Simulation summary

With RPBE, we obtain for cubic ScFe2 (Fd-3m, No. 227) a net magnetic moment of 0.87 μB per atom. In experiments on ScFe2 (P63/mmc), the net moment is 0.773 μB/atom (at 4 K, from magnetisation isotherms, on a powder).
With MACE-MPA-0 (machine-learned potential), we obtain for rhombohedral BiFeO3 (R3c, No. 161) (+1% uniaxial strain along [11-20]) (remark: not the ground state) an energy relative to the unstrained cell of 0.528 meV/atom and a uniaxial stress, positive in tension of 1.298 GPa.
With HSEsol, we obtain for CuScO2 (Fm-3m) (at 8 GPa) a calculated smallest direct gap of 4.258 eV. In the lab, CuScO2 (3-layer polytype, R-3m) at ambient pressure shows an optical gap of 3.88 eV (powder, UV-vis absorption spectra).
With rSCAN, we obtain for orthorhombic PdPtSi2 (Pmn21, No. 31) a density of states within about 0.2 eV of the Fermi level of 0.251 states/eV per atom.